Simulation summary

Crystal & Symmetry & observed & Theory & Remark & Volume [Å³ per atom] \\
\hline
beta-lithium aluminide & - & - & PET-MAD-S 1.6 (machine-learned potential) & - & 15.9 \\
LiPd$_2$Sb & Fm$\bar{3}$m, #225 & - & DFT (PBE) & - & 16.1 \\
antimony(III) phosphate (SbPO$_4$) & P2$_1$/m, #11 & - & DFT (PBEsol) & - & 13.6 \\
BiSbSe$_2$Te & C2/m, #12 & - & SevenNet-0+D3(BJ) (machine-learned potential) & - & 28.9 \\
Li$_3$Cl$_2$Br & Immm, #71 & - & DFT (PBEsol) & - & 17.4 \\
In4Se3S & Pm-3m & - & r2SCAN meta-GGA & - & 24.6 \\
MnCoB$_4$ & Pmm2, #25 & - & DFT (PBEsol) & - & 7.6 \\
selenium (Se) & C2, #5 & Se (P21/c): volume 29.25 Å³/atom (150 K, diffraction) & DFT (PBE) & doubtful: it relaxed to a cell whose proportions differ from the given one's by over 8% & 29.6 \\
ordered Cd$_{0.5}$Zn$_{0.5}$S & P3m1, #156 & - & DFT (PBEsol) & - & 21.9 \\
ZrNbN$_2$ & P$\bar{6}$m2, #187 & - & PET-OMat-S (machine-learned potential) & - & 11.5 \\
beta-tin & I4$_1$/amd, #141 & volume 27.06 Å³/atom (298 K, diffraction) & DFT (PBE) & - & 28.3 \\
Mg$_2$AgAu & P4/mmm, #123 & - & PET-MAD-S 1.6 (machine-learned potential) & - & 17.6 \\
VMn$_7$C$_2$ & P4/mmm, #123 & - & DFT-LDA & doubtful & 10.1 \\
Cd3SeS2 & Cmc21 & - & r2SCAN meta-GGA & - & 26.6 \\
ordered HfTe$_{0.5}$Se$_{1.5}$ & P$\bar{3}$m1, #164 & - & PBE+D3(BJ) & - & 25.5 \\
NbVO$_5$ & Cm, #8 & - & DFT (PBEsol) & - & 13.0 \\